First-principles data

Task: estimate the r²SCAN result for perovskite TlMnF₃.
Answer: theoretical density 6.94 g/cm^3, E_compound − E_competing phases -25 meV atom⁻¹ and E_coh 4.13 eV atom⁻¹
When TlMnF3 (Pm-3m) is measured, the density is 6.79 g/cm³ (cubic perovskite).

Task: estimate the r2SCAN+rVV10 result for CsPdF₅ in P1̄.
Answer: bulk modulus B_0 25 GPa

Task: estimate the r2SCAN+U result for SrLa₃Co₂O₈ in Cm.
Answer: calculated direct band gap 1.95 eV

Q: What does r2SCAN+U give for BaGd2CoO5 in Immm?
A: The magnetic moment per atom is 0.00 Bohr magnetons per atom.

Task: estimate the r²SCAN result for SrCa₂SbN in P4/mmm.
Answer: modulus of rigidity (G) 48.6 GPa and modulus of elasticity 114 GPa

Task: estimate the r2SCAN+D4 result for P₈O₁₇ in P1.
Answer: heat of formation -1.98 eV atom⁻¹

Task: estimate the r2SCAN+U+rVV10 result for MoBrCl₃ in P1̄.
Answer: magnetic moment per atom 0.00 Bohr magnetons per atom

Q: What does r²SCAN give for MoZn₃ in Pm3̄m?
A: The magnetic moment per atom is 0.00 Bohr magnetons per atom.

Task: estimate the r²SCAN result for LiYZrO₄ in Pbcm.
Answer: theoretical density 4.59 g/cm^3, E_compound − E_competing phases 78 meV atom⁻¹ and E_coh 6.64 eV atom⁻¹

Task: estimate the r²SCAN result for Na₃Nb₄O₈ in P6̄m2.
Answer: magnetic moment per atom 0.00 Bohr magnetons per atom

Task: estimate the r2SCAN+rVV10 result for NiCo(CN₂)₂ in P6̄m2.
Answer: heat of formation 0.04 eV atom⁻¹

Q: What does r²SCAN give for AcRu₂Si₂ in I4/mmm?
A: The heat of formation is -0.89 eV atom⁻¹.

Task: estimate the r2SCAN+rVV10 result for MnS in P4₂/mnm.
Answer: average volume per atom 21.8 Å^3/atom
When MnS (F-43m) is measured, the volume is 21.95 Å³/atom (diffraction).

Q: What does r²SCAN give for KBaCo₄P₄ in Cmmm?
A: The average volume per atom is 17.7 Å^3/atom.

Q: What does PBE give for L12 LaPb3 in Pm-3m?
A: The magnetic moment per atom is 0.00 Bohr magnetons per atom.

Task: estimate the r²SCAN result for CoMnSe₃ in Cc.
Answer: heat of formation -0.31 eV atom⁻¹

Task: estimate the PBE result for beta-CrPO₄.
Answer: average volume per atom 10.6 Å^3/atom
In the lab, CrPO4 (Imma) shows a volume of 11.74 Å³/atom (diffraction).

Q: What does r2SCAN+rVV10 give for LuCuP2Se6 in P31c?
A: The average volume per atom is 24.6 Å^3/atom.

Q: What does r²SCAN give for Cs₂CoS₂ in Ibam?
A: The magnetic moment per atom is 0.00 Bohr magnetons per atom.

Task: estimate the r²SCAN result for KHgZn in Pnma.
Answer: heat of formation -0.09 eV atom⁻¹

Task: estimate the r2SCAN+rVV10 result for Pb₂InO₃Br in P222₁.
Answer: heat of formation -1.42 eV atom⁻¹

Task: estimate the r²SCAN result for NbFeCoZn in F4̄3m.
Answer: maximum local moment m_max 2.20 μB, volume magnetization μ_0M 0.00 T and modulus of the electron spin polarization P(E_F) 0.0 %

Task: estimate the PBE result for hexagonal BaF₂.
Answer: theoretical density 5.49 g/cm^3, E_compound − E_competing phases 137 meV atom⁻¹ and E_coh 5.16 eV atom⁻¹
When BaF2 (Fm-3m) is measured, the cohesive energy is 366.7 kcal/mol. When BaF2 (cubic, Fm-3m) is measured, the density is 4.83 g/cm³ (298 K).

Task: estimate the PBE result for CaYb₂WO₆ in P2₁/c.
Answer: calculated direct band gap 0.29 eV

Task: estimate the r²SCAN result for Lu3Y12Ni2 in I4/mmm.
Answer: average volume per atom 29.5 Å^3/atom

Q: What does PBE give for ZnIrF₇ in C2/m?
A: The theoretical density is 4.03 g/cm^3, the E_compound − E_competing phases is 21 meV atom⁻¹ and the E_coh is 3.57 eV atom⁻¹.

Q: What does r2SCAN+U give for perovskite FeTiO3 in Pnma?
A: The average volume per atom is 10.1 Å^3/atom.
In experiments on FeTiO3 (R-3), the volume is 10.53 Å³/atom (diffraction).

Q: What does r2SCAN+rVV10 give for K₂HgSnPo₄ in I4̄2m?
A: The heat of formation is -0.54 eV atom⁻¹.

Task: estimate the r²SCAN result for RbSbF₆ in R3̄.
Answer: average volume per atom 16.1 Å^3/atom

Task: estimate the HSE06 result for Rb5I4Br in I4/m.
Answer: calculated direct band gap 4.95 eV

Task: estimate the DD-r2SCANH with spin-orbit coupling result for Hf(AsO₄)Cl in P4/nmm.
Answer: calculated E_gap 7.79 eV

Q: What does r²SCAN give for LiAlB14 in Imma?
A: The heat of formation is -0.19 eV atom⁻¹.